- Cd3Mg2S3Te2 (No. 160): PET-OMat-S (machine-learned potential) ΔEf -0.76 eV per atom
- Cs2ZrSe3 (Cmcm): MACE-MPA-0+D3(BJ) (machine-learned potential) ΔEf -1.40 eV per atom
- CaZn2AlSi (calcium zinc aluminum silicide) (No. 119): DFT-LDA ΔEf -0.33 eV per atom
- Co4HfZrGe4 (cobalt hafnium zirconium germanide) (No. 65): AM05 (remark: doubtful: it includes the strain energy of another functional's geometry) ΔEf -0.49 eV per atom
- HgZn3SSe2Te (No. 25): HSE06 hybrid DFT ΔEf -0.67 eV per atom
- Ba3Zn2O5 (barium zinc oxide) (No. 71): HSE06 hybrid DFT ΔEf -2.03 eV per atom
- intermetallic Ti3Zn2Al (No. 123): LAK ΔEf -0.26 eV per atom
- GaSb (gallium antimonide) (No. 166): DFT-LDA ΔEf -0.06 eV per atom; vs lab value: GaSb (F-43m): formation enthalpy -41.9 kJ/mol, or -0.217 eV per atom
- Ga2Al2AsSb3 (Cm): HSE06 hybrid DFT ΔEf -0.31 eV per atom
- intermetallic RuNi2AgAl4 (No. 123): GGA-PBEsol ΔEf -0.49 eV per atom
- intermetallic Mn3Fe2NiAl6 (No. 65): MACE-MPA-0 (machine-learned potential) ΔEf -0.37 eV per atom
- Zn4La4As3P (No. 44): HSE06 hybrid DFT ΔEf -0.97 eV per atom
- Sn4HfS3Se7 (No. 156): r2SCAN+D3(BJ) ΔEf -0.70 eV per atom
- BeCdSSe (No. 8): r2SCAN meta-GGA ΔEf -0.81 eV per atom
- Ta2Co3Ni (R-3m): mBEEF ΔEf -0.16 eV per atom
- KCrO2 (Cmcm): HSE06 hybrid DFT ΔEf -2.02 eV per atom